Within SCAN+rVV10, orthorhombic ZrHfSe10 (Amm2, No. 38) is found to have an enthalpy of formation of -0.75 eV per atom.
Within GFN1-xTB (tight binding), trigonal SnSiGe2 (P3m1, No. 156) (ε_biax = +3% in the (0001) plane) is found to have an E_strained − E_unstrained of 16.37 meV per atom and a mean in-plane stress σ∥ (positive = tensile) of 3.262 GPa.
trigonal SnLiRbCl6 (P312, No. 149) was studied in GGA-PBEsol, where its low-frequency dielectric constant equals 6.1.
hexagonal ZrSi2 (P6_222, No. 180) was studied in r²SCAN, where its bulk resistivity at room temperature equals 25.8 μΩ·cm. In experiments on ZrSi2 (Cmcm), the resistivity is 35 μΩ cm (295 K).
BiSbTe3 (Cm) was studied in MGGAC, where its hole effective mass (harmonic mean over directions) equals 0.210 m_0. Experiment gives BiSbTe3 (R-3m) a hole mass of 0.14 m_e (single crystal, cyclotron mass, field normal to sample surface, p-type metallic sample, Shubnikov-de Haas oscillations).
NiGe2 (Fm-3m) was studied in HSE (remark: doubtful: it includes the strain energy of another functional's geometry), where its enthalpy of formation equals -0.15 eV per atom.
Within LDA, monoclinic MgSiO3 (C2/m, No. 12) (remark: doubtful: it includes the strain energy of another functional's geometry) is found to have an enthalpy of formation of -3.09 eV per atom. As measured, MgSiO3 (Pbca) has a formation enthalpy of -1546 kJ/mol (298.15 K, critical evaluation of calorimetric and phase-equilibrium data).
rhombohedral Hg3CdS2Te2 (R3m, No. 160) was studied in PET-MAD-S 1.6 (machine-learned potential), where its atomic volume equals 30.6 Å³ per atom.